First-principles data

## PtS (P42/mmc), -4.5% biaxial strain in the (001) plane, other dimensions held
HSE06@PBE results
theoretical band gap: 1.40 eV
lab value: unstrained PtS (P42/mmc): optical gap 0.8 eV (300 K, direct)

## SnMgN₂ (R3̄m), in the MgGeN₂ lattice
HSE06@PBE results
theoretical band gap: 4.63 eV
lab value: unstrained SnMgN2 (alloy, Fm-3m): band gap 2.3 eV